Simulation summary

2H-WSe2 (space group P63/mmc), -1% biaxial strain in the (0001) plane
functional: LDA
hole mass (harmonic mean over directions): 0.917 m_e
energy relative to the unstrained cell: 3.055 meV/atom
mean in-plane stress, positive in tension: -2.548 GPa
measured: WSe2 (1H monolayer, P63/mmc): hole mass 0.4 m_e (monolayer, doped, scanning SET compressibility)

Ba2CaTeO6 (space group Fm-3m), at 12 GPa
functional: r2SCAN+SOC
remark: doubtful
hole mass (harmonic mean over directions): 1.504 m_e

ordered Ga0.75Al0.25As (space group I-42m)
functional: rev-vdW-DF2
hole mass (harmonic mean over directions): 0.104 m_e

GeSc2TiO6 (space group R3), +2% biaxial strain in the (0001) plane
functional: LDA
remark: doubtful
hole mass (harmonic mean over directions): 6.285 m_e

TaBiCs4Cl12 (space group R-3m)
functional: PBE
hole mass (harmonic mean over directions): 3.328 m_e

Al2GaBN4 (space group Pmm2)
functional: optB88-vdW
hole mass (harmonic mean over directions): 2.215 m_e

Ca2In2O5 (space group Ima2)
functional: PBE
remark: doubtful
hole mass (harmonic mean over directions): 0.914 m_e

SnSi5C6 (space group Cm), -3.6% biaxial strain in the (001) plane, other dimensions held
functional: r2SCAN
hole mass (harmonic mean over directions): 0.776 m_e
energy relative to the unstrained cell: 51.70 meV/atom
mean in-plane stress, positive in tension: -21.99 GPa